First-principles data

ZrGeSi2O8 [P3, no. 143], under 2 GPa
functional: rigid-ion Morse (force field)
mean atomic volume: 19.7 Å³/atom

zinc blende SrO
functional: MACE-MPA-0 (machine-learned potential)
mean atomic volume: 22.7 Å³/atom
measured: SrO (Fm-3m): volume 17.01 Å³/atom (diffraction)

beta-tin Si [I41/amd, no. 141], biaxially strained by -1% in the (001) plane
functional: GGA-PBEsol
mean atomic volume: 14.8 Å³/atom
measured: unstrained Si (Fd-3m): volume 20.02 Å³/atom (diffraction)

cinnabar-type CdTe [P3121]
functional: GGA-PBEsol
mean atomic volume: 30.4 Å³/atom
measured: CdTe (F-43m): volume 34.01 Å³/atom (diffraction)